BaMg2In6O12 in P-6
functional: HSE06
heat of formation: -1.86 eV per atom

Sc3Hf2Si4 in Pnma
functional: r²SCAN
heat of formation: -0.81 eV per atom

Sc2TeO6 in P321
functional: r²SCAN
D_calc: 4.88 g cm⁻³
energy relative to competing phases: -77 meV/atom
cohesive energy: 5.74 eV per atom

ZrTiC2 in R-3m, dilute H solute
functional: r²SCAN
heat of solution of hydrogen on the carbon sublattice: -1.34 eV
E_sol(H_C) at the solubility limit: -0.44 eV
H_C defect relaxation volume ΔV_rel: 1.2 Å3

Ba3Te4O11 in P-1
functional: r²SCAN
D_calc: 5.42 g cm⁻³
energy relative to competing phases: -16 meV/atom
cohesive energy: 4.53 eV per atom

DyZnAl in P63/mmc
functional: r²SCAN
D_calc: 6.90 g cm⁻³
energy relative to competing phases: 13 meV/atom
Fermi-level density of states: 0.61 per eV per atom

ThNI in P4/nmm
functional: r²SCAN+D4
D_calc: 7.80 g cm⁻³
energy relative to competing phases: -369 meV/atom

HfTiN2 in R-3m
functional: r²SCAN+rVV10
shear modulus μ: 183 GPa
E-modulus: 450 GPa

L10 NiPt, pH: 7
functional: a Pourbaix diagram (r²SCAN, with tabulated energies of ions and oxides)
Gibbs free energy relative to the stable Pourbaix phases at 1.23 V and pH 7: 1.72 eV per atom
dissolved plus gaseous atom fraction on an O- and H-free basis (pH = 7, E = 1.23 V): 0.00 %
volume ratio of oxygen-containing solid products to the parent phase at pH 7 and 1.23 V: 2.5

B3 CaTe
functional: r²SCAN+rVV10
V/N: 43.7 Å3/atom
experiment: CaTe (Fm-3m): volume 31.93 Å³/atom (diffraction)

Ca2Mg2Zn15 in R-3m
functional: r²SCAN
shear modulus μ: 43 GPa
E-modulus: 109 GPa

ordered Ag2Te0.5Se2.5 in P-1
functional: G0W0 with spin-orbit coupling
computed band-gap energy: 0.75 eV